Simulation summary

TlAg6Cu6Al11S24 in P1 / r²SCANh / ΔHf: -0.87 eV per atom
Ni3Rh in No. 221 / DFT (r2SCAN) / lowest energy among non-FM spin configurations, referenced to FM: 76 meV per magnetic atom
Si7B5C7 in Cm / hybrid DFT (HSE06) / calculated minimum vertical gap between the valence and conduction bands: 3.18 eV
InLiO2 in No. 3 / hybrid DFT (HSE06) / calculated energy band gap: 3.07 eV; vs experimental value: InLiO2 (tetragonal, I41/amd): band gap 4.0 eV (powder, UV-vis diffuse reflectance)
CsHf4NO7 in No. 84 / DFT (r2SCAN) / ΔHf: -3.28 eV per atom
Al4CrGa2O24SiV4 in No. 1 / DFT (r2SCAN) / calculated energy band gap: 1.89 eV
Ag4O8STe in No. 15 / DFT (r2SCAN) / ΔHf: -0.80 eV per atom
ZnGa2GeAsP3 in Cmc21 / DFT (r2SCAN) / static permittivity εs in the screened Coulomb potential of a point charge: 12.3
C2N2SrZr3 in No. 166 / DFT (r2SCAN) / ΔHf: -1.26 eV per atom
Heusler Cu2TiIn in Fm-3m, (111) surface / DFT (r2SCAN) / E_vac − EF: 4.59 eV
H2Mg3N2O2Se6Y6 in No. 2 / DFT (r2SCAN) / rigidity modulus: 52 GPa / Young's modulus: 130 GPa
Ga2IrNiTh in No. 129 / DFT (r2SCAN) / ΔHf: -0.74 eV per atom
GeInNaSe4 in No. 1 / r²SCAN+rVV10 / magnetization M: 0.00 μB per atom
Cu2MgO4Zr in No. 57 / the study of doping limits (r²SCAN, against HSE06's band edges) / p-type doping limit above the VBM: 0.01 eV / n-type Fermi-level pinning position below the conduction band edge: 2.20 eV
Ba7Ir2O14 in No. 1 / DFT (r2SCAN) / cell volume per atom: 18.8 Å³/atom
CaY14HfON15 in Imm2 / r²SCAN+rVV10 / mass per unit volume: 6.14 g/cm^3 / formation energy with respect to competing phases: 12 meV/atom / E_coh: 6.63 eV per atom / DOS(EF): 0.08 per eV per atom
Bi13O20 in I23 / DFT (r2SCAN) (remark: the magnetic order is undecided) / magnetization M: 0.03 μB per atom
Ag11AlAs3GdSe16 in No. 6 / hybrid DFT (HSE06) / calculated minimum vertical gap between the valence and conduction bands: 0.83 eV
InSnNb2S4 in P-3m1 / r²SCAN+rVV10 / magnetization M: 0.00 μB per atom
Ni18ZnGa11Al6 in P-62m / DFT (r2SCAN) / cell volume per atom: 13.8 Å³/atom
BaGe4O9 in P-6c2 / DFT (r2SCAN) / mass per unit volume: 4.78 g/cm^3 / formation energy with respect to competing phases: 22 meV/atom / E_coh: 5.16 eV per atom; vs experimental value: BaGe4O9 (hexagonal): density 5.09 g/cm³
FOY in No. 62 / DFT (r2SCAN) / ΔHf: -4.16 eV per atom; vs experimental value: FOY (R-3m): formation enthalpy -1235 kJ/mol (powder, 298 K, oxide melt drop solution calorimetry)
MgAuCd in F-43m, (110) surface / DFT (PBEsol) / E_vac − EF: 3.95 eV
Na2HgIn in F-43m, (111) surface / RPBE (remark: relaxed again to a volume 18% larger than its try's) / energy of oxygen adsorption with the revised Perdew–Burke–Ernzerhof (RPBE) functional: 0.38 eV / RPBE-calculated adsorption energy E_ads for CO: -0.16 eV / RPBE adsorption energy of O relative to that of CO: 0.54 eV
Hf4Sb2N3 in P-3m1 / DFT (r2SCAN) / mass per unit volume: 11.03 g/cm^3 / formation energy with respect to competing phases: 113 meV/atom / E_coh: 6.31 eV per atom / DOS(EF): 0.33 per eV per atom
Ac4BaNiS4 (001) in No. 59, no spin / DFT (r2SCAN) / surface energy γ: 0.34 J/m²
Al2Mn3Sn in No. 123 / DFT (r2SCAN) / cell volume per atom: 15.5 Å³/atom
AgGa2Zr7 in No. 123, neutral point defect v_{Ga}, Ga-rich / DFT (PBEsol) / formation energy: 3.62 eV
SrMgBiI in P-3m1 / r²SCAN+rVV10 / rigidity modulus: 13 GPa / Young's modulus: 31 GPa
monoclinic MoO2 in No. 14 / DFT (r2SCAN) / ΔHf: -2.11 eV per atom; vs experimental value: formation enthalpy -587.9 kJ/mol (monoclinic, 298 K)
CaIrO3 in No. 12 / DFT (r2SCAN) / calculated energy band gap: 0.00 eV; vs experimental value: CaIrO3 (post-perovskite, Cmcm): band gap 0.34 eV (resistivity)
PtTe6 in No. 148 / r²SCAN+rVV10 / magnetization M: 0.00 μB per atom